Simulation summary

Ag3CuIn8 intermetallic (P422) / BEEF-vdW / electronic density of states near the Fermi level (within about 0.4 eV) 0.386 states/eV per atom
Y4PtGa3 intermetallic (P1), neutral interstitial platinum (Pt_i), calculated in a cell of 32 atoms / r²SCAN+SOC / electronic density of states near the Fermi level (within about 0.4 eV) 0.679 states/eV per atom
Fe3Ge (iron germanide) (Pm-3m) / rMS-RPBEl / electronic density of states near the Fermi level (within about 0.4 eV) 0.640 states/eV per atom / spin polarization P close to the Fermi level -27.18 % / largest local spin magnetic moment μ_spin 2.248 Bohr magnetons [observed: ordered moment = 2.2 μB (for Fe, magnetization and Mossbauer spectroscopy)]
HfZr3WC5 (hafnium zirconium tungsten carbide) (R3m) / HISS (remark: doubtful: the cells may differ in a second way, such as a distortion that only some of them made, so their differences needn't come from the stated change) / electronic density of states near the Fermi level (within about 0.4 eV) 0.150 states/eV per atom
Mg4Ag3Ge (magnesium silver germanide) (R-3m), neutral silver monovacancy (V_Ag) (14-fold site), calculated in a cell of 32 atoms / HISS / electronic density of states near the Fermi level (within about 0.4 eV) 0.234 states/eV per atom
V5As3 (vanadium arsenide) (C2/c) / mBEEF / electronic density of states near the Fermi level (within about 0.4 eV) 0.708 states/eV per atom
Au12InSb3 (gold indium antimonide) (Fmm2) / GGA-PBEsol / electronic density of states near the Fermi level (within about 0.4 eV) 0.305 states/eV per atom
Nb2MoRu intermetallic (Fm-3m) / LDA / electronic density of states near the Fermi level (within about 0.4 eV) 0.570 states/eV per atom
Ba2Au5As3 (C222), Pb substituting for Au (site 4 of 4), 1 in 15 / optB88-vdW / electronic density of states near the Fermi level (within about 0.4 eV) 0.366 states/eV per atom
Ni6CuAl5 intermetallic (Immm), nickel-site iron (Fe_Ni) (next to 6 Al, 2 Cu and 6 Ni), Fe doping level: 16.7% / TM / electronic density of states near the Fermi level (within about 0.4 eV) 0.530 states/eV per atom / spin polarization P close to the Fermi level 0.29 %
Au3Cu7Ga4 intermetallic (P-1), neutral gallium monovacancy (V_Ga) (next to 4 Au and 6 Cu), calculated in a cell of 28 atoms / MS-B86bl / electronic density of states near the Fermi level (within about 0.4 eV) 0.311 states/eV per atom
In5NAs4 (Imm2), indium-site mercury (Hg_In) (next to 2 N), site fraction 1/15 / r²SCAN+rVV10 / electronic density of states near the Fermi level (within about 0.4 eV) 0.260 states/eV per atom